Calculated properties

Q: What does HSE12s give for Au2Ba5O8 [I4/mmm]?
A: The calculated band gap is 3.13 eV.

Q: What does PBEsol+D3(BJ) give for ordered AlP0.5As0.5 [P3m1] ((0001) plane strained biaxially by -2.4%)?
A: The calculated band gap is 1.41 eV.

Experiment gives AlFe (Pm-3m) at ambient pressure a band gap of 0 eV (metallic, no gap).
Task: estimate the AM05 result for AlFe [Imma] (at a pressure of 4 GPa).
Answer: calculated band gap 0.00 eV

In experiments on Bi2O3 (P21/c), the band gap is 2.8 eV (approximate).
Task: estimate the DD-r2SCANH result for epsilon-Bi2O3 [Pccn].
Answer: calculated band gap 3.88 eV

Task: estimate the SG4 result for GaCuAg [Cc].
Answer: calculated band gap 0.00 eV

Task: estimate the HISS+SOC result for PtTiS3Se [P3m1] ((0001) plane strained biaxially by -1.6%).
Answer: calculated band gap 0.80 eV

Q: What does HSE06 give for WCuAl [P4/nmm]?
A: The calculated band gap is 0.00 eV.

Task: estimate the HSE06 result for HgCd2SeTe2 [Imm2].
Answer: calculated band gap 0.82 eV

Measurements on unstrained RuSe2 (Pa-3) find a band gap of 0.9 eV.
Q: What does r2SCAN+D3(BJ) give for RuSe2 [C2/m] (strained +3.6% in shear between [001] and [010])?
A: The calculated band gap is 0.24 eV.

Task: estimate the HSE06 result for GaNb2C MAX phase [P63/mmc] ((0001) plane strained biaxially by +1.5%).
Answer: calculated band gap 0.00 eV

Task: estimate the HISS result for Ga7P6Sb [R3m].
Answer: calculated band gap 0.83 eV

Task: estimate the r2SCAN result for Al3GaInN5 [R3m] ((0001) plane strained biaxially by +1.5%).
Answer: calculated band gap 1.75 eV

Q: What does RS-DDH give for Ga2In5P5As2 [R3m] ((0001) plane strained biaxially by -1.5%)?
A: The calculated band gap is 0.76 eV.

Task: estimate the HSE06 result for AlAgMgCaS4 [I-4].
Answer: calculated band gap 3.24 eV

Task: estimate the HSE06 result for CrMo3 [Immm].
Answer: calculated band gap 0.00 eV

Task: estimate the HISS result for Rh2FeSb [I4/mmm].
Answer: calculated band gap 0.00 eV